[r²SCAN] Ga3Al3P2Sb4 (P3m1, no. 156), at the lattice parameters of Ga3Al3As2Sb4: lowest optical phonon frequency at Γ (imaginary shown as negative) = 35.35 cm-1
[HSE06] MgAgZn2Se4 (magnesium silver zinc selenide) (I-42m, no. 121): lowest optical phonon frequency at Γ (imaginary shown as negative) = 53.47 cm-1
[GGA-PBEsol] Ba3OSe2 (P-3m1, no. 164): C13 = 33.51 GPa, C33 = 75.13 GPa, C44 = 33.18 GPa, ν_H = 0.321, polycrystalline longitudinal elastic wave velocity v_l = 3.637 km s⁻¹, polycrystalline transverse sound velocity = 1.866 km s⁻¹
[DD-RSH-CAM] SrZnO2 (strontium zinc oxide) (R-3m, no. 166), pressurized to 6 GPa: theoretical minimum direct energy gap = 6.249 eV; vs lab value: SrZnO2 (Pnma): band gap 3.95 eV (nanostructure, optical absorption edge)